Sc₂Sr₂O₅ (P4/mmm) was studied in B3LYP, where its theoretical band gap equals 3.87 eV.
Within DFT-r2SCAN, BeMg3S4 (Cm) is found to have a static dielectric constant ε_0 of 7.1.
Within DFT-HSE06, PtAg₃ (I4/mmm) is found to have a cell volume per atom of 16.9 Å^3/atom.
ruthenia (P4₂/mnm) was studied in DFT-r2SCAN (remark: without LO-TO splitting), where its top zone-centre optical mode equals 711 cm^-1. Measurements on it find a highest zone-centre phonon of 716 cm⁻¹ (rutile, single crystal, B2g, highest of Raman-active modes only, Raman scattering).
HgTe (P3221) (-1% biaxial strain in the (11-20) plane) was studied in DFT-PBEsol, where its theoretical E_g^dir equals 0.529 eV. Measurements on unstrained HgTe (F-43m) find a band gap of 0.0 eV (300 K).
Within DFT-PBEsol, ScLuSe₂O₆F₂ (Pm) is found to have a ΔH_f of -2.36 eV per atom.
Within r²SCAN+D3(BJ), ZrPd2Au (Fmmm) is found to have a density of electronic states g(E) within roughly 0.4 eV on either side of the Fermi level of 0.313 states/eV per atom.
Within DFT-r2SCAN, SnMoScN (P6̄m2) is found to have a ΔH_f of -0.78 eV per atom.
double perovskite HoBa₂SbO₆ (-1.5% biaxial strain in the (001) plane) was studied in DFT-HSE06 (remark: not the ground state), where its theoretical band gap equals 5.56 eV.
AlScCO (P6₃mc) was studied in DFT-r2SCAN, where its a equals 3.248 Å, its lattice parameter c equals 10.19 Å, its theoretical density equals 3.565 g/cm^3, its average nearest-neighbor distance ⟨d_NN⟩ equals 1.949 Å, its minimum first-shell coordination distance d_min of C equals 2.038 Å and its maximum distance from C to its first-shell neighbors equals 2.038 Å.
Ga₂CaP₂O₇ (R32) was studied in r²SCAN+rVV10, where its cell volume per atom equals 14.5 Å^3/atom.
TaBa₂RbO₅ (Immm) (-0.8% biaxial strain in the (010) plane) was studied in evGW0@PBEsol, where its theoretical E_g^dir equals 4.993 eV.
Within AM05, SnHfTi₂ (Cmcm) is found to have a density of electronic states g(E) within roughly 0.2 eV on either side of the Fermi level of 0.739 states/eV per atom.
Within DFT-PBEsol, NbW3Ni2Al6 (R3m) is found to have a density of electronic states g(E) within roughly 0.4 eV on either side of the Fermi level of 0.348 states/eV per atom, an arithmetic mean of the Voigt and Reuss shear moduli of 136.3 GPa, a Hill Young's modulus E_H of 332.1 GPa, a highest Gamma-point phonon wavenumber of the calculated cell of 586.0 cm^-1, an alloy formation enthalpy from the R3̄m parent compounds W₂NiAl₃ and Nb₂NiAl₃ of -12.89 meV per atom and a ν_VRH of 0.218.
ordered Sn₀.₅Ge₁.₅C (P3m1) (+0.8% biaxial strain in the (0001) plane) was studied in DFT-PBEsol, where its theoretical band gap equals 0.00 eV.
In₅AlAs₃Bi₃ (P3m1) (-3% uniaxial strain along [11-20]) was studied in DFT-r2SCAN, where its cell volume per atom equals 31.9 Å^3/atom.
ordered AgZnInTe₀.₅Se₂.₅ (P1) was studied in HLE17 (remark: doubtful), where its orientationally averaged effective hole mass (harmonic average) equals 0.971 m₀.
Within rev-vdW-DF2, ordered Sr₀.₅Ca₀.₅RuSi₀.₅Ge₀.₅ (P4mm) is found to have a cell volume per atom of 21.6 Å^3/atom.
BiInSb2Se6 (R3m) was studied in rVV10, where its cell volume per atom equals 28.2 Å^3/atom.
CuK₂Br (Cmcm) was studied in SG4, where its ΔH_f equals -0.61 eV per atom.
CrVO4-type indium orthovanadate (-0.8% uniaxial strain along [100]) was studied in DFT-r2SCAN, where its theoretical band gap equals 3.62 eV.
RbNa2CuO2 (I4mm) (on the lattice of KNa2CuO2) was studied in DFT-PBEsol, where its average nearest-neighbor distance ⟨d_NN⟩ equals 2.139 Å and its ⟨d⟩ from the Rb site to its 13 NNs equals 3.189 Å.
chalcopyrite copper thiogallate was studied in DFT-HSE06, where its cell volume per atom equals 18.9 Å^3/atom. Measurements on it find a volume of 18.75 Å³/atom (diffraction).
ordered CuIn₀.₅Ga₀.₅S₂ (I4̄) was studied in DFT-HSE06, where its theoretical E_g^dir equals 3.213 eV.
Within optB88-vdW, ordered HfS₀.₅SeTe₀.₅ (P3m1) (remark: without LO-TO splitting) is found to have a top zone-centre optical mode of 288 cm^-1.
β-Sn (I41/amd) was studied in DFT (LDA), where its density of electronic states g(E) within roughly 0.2 eV on either side of the Fermi level equals 0.441 states/eV per atom and its ⟨v_F⟩ equals 13.20 10⁵ m/s.
Pt₂Pd₃Mg (P3̄m1) was studied in DFT-PBEsol, where its softest optical mode frequency at q = 0 (negative if unstable) equals 86.42 cm^-1.
In₄B₂As₃Sb₃ (P3m1) was studied in DFT-PBEsol, where its softest optical mode frequency at q = 0 (negative if unstable) equals 20.82 cm^-1.
Within DFT-HSE06, Sn₂TiSe₆ (C2/m) (remark: doubtful) is found to have a theoretical band gap of 0.51 eV.
InAuCu (Imma) was studied in LDA (VWN), where its density of electronic states g(E) within roughly 0.2 eV on either side of the Fermi level equals 0.269 states/eV per atom.
CsCl-type ruthenium monoaluminide (-1.5% biaxial strain in the (110) plane) was studied in DFT (LDA) (remark: without LO-TO splitting), where its top zone-centre optical mode equals 359 cm^-1.
Within r²SCAN+D3(BJ), VSb2 (I4/mcm) (-1% biaxial strain in the (110) plane) is found to have a cell volume per atom of 19.3 Å^3/atom. In the lab, unstrained VSb2 (I4/mcm) shows a volume of 20.18 Å³/atom (293 K, diffraction).